Computed values

Formula, Space group, Case, observed, Functional, n(0) (IPA), IPA birefringence Δn(0) in the static limit
La3ZnTiS7, No. 173, "gap: HSE06, wavelength: 589, thickness: 30", -, "r2SCAN with independent particles and HSE06's gap, at long wavelengths", 2.55, 0.262
(B3P4H16)(BF4), No. 8, "gap: HSE06, wavelength: 589, thickness: 500", -, "r2SCAN+rVV10 with independent particles and HSE06's gap, at long wavelengths", 1.67, 0.119
LiAgMgGeTe4, No. 82, "gap: HSE06, wavelength: 248, thickness: 500", -, "r2SCAN with independent particles and HSE06's gap, at long wavelengths", 2.69, 0.092
LiBO2 (lithium metaborate), No. 12, "gap: HSE06, wavelength: 589, thickness: 500", -, "r2SCAN with independent particles and HSE06's gap, at long wavelengths", 1.60, 0.243
Ca2FeOsO6, No. 8, "gap: own, wavelength: 589, thickness: 50", -, "r2SCAN+U with independent particles and r2SCAN+U's gap, at long wavelengths", 2.68, 0.072
InGa2N3, No. 9, "gap: own, wavelength: 1550, thickness: 500", -, "r2SCAN with independent particles and r2SCANh's gap, at long wavelengths", 2.39, 0.016
corundum-type chromium sesquioxide, -, "gap: own, wavelength: 193, thickness: 500", "refractive index 2.5 (at 589.3 nm, 293 K)", "r2SCAN with independent particles and r2SCAN's gap, at long wavelengths", 2.56, 0.052
chalcopyrite ZnGeSb2, -, "gap: own, wavelength: 589, thickness: 500", -, "r2SCAN with independent particles and r2SCANh's gap, at long wavelengths", 3.96, 0.056
MnAl2Sb2Te, No. 156, "gap: HSE06, wavelength: 248, thickness: 500", -, "r2SCAN+rVV10 with independent particles and HSE06's gap, at long wavelengths", 2.95, 0.015
Ni5Ti3O12, No. 146, "gap: HSE06, wavelength: 589, thickness: 200", -, "r2SCAN+U with independent particles and HSE06's gap, at long wavelengths", 2.61, 0.167
β-BiFeO3, Pnma, "gap: HSE06, wavelength: 496, thickness: 200", "BiFeO3 (R3c): refractive index 2.6 (film, at 635 nm, transmission); BiFeO3 (R3c): size of the birefringence 0.34 (at 550 nm, optically negative, 297 K, retardation measured on an oblique cut)", "r2SCAN+U with independent particles and HSE06's gap, at long wavelengths", 2.59, 0.036
CoFe3Rh8O16, No. 115, "gap: HSE06, wavelength: 496, thickness: 200", -, "r2SCAN+U with independent particles and HSE06's gap, at long wavelengths", 2.63, 0.056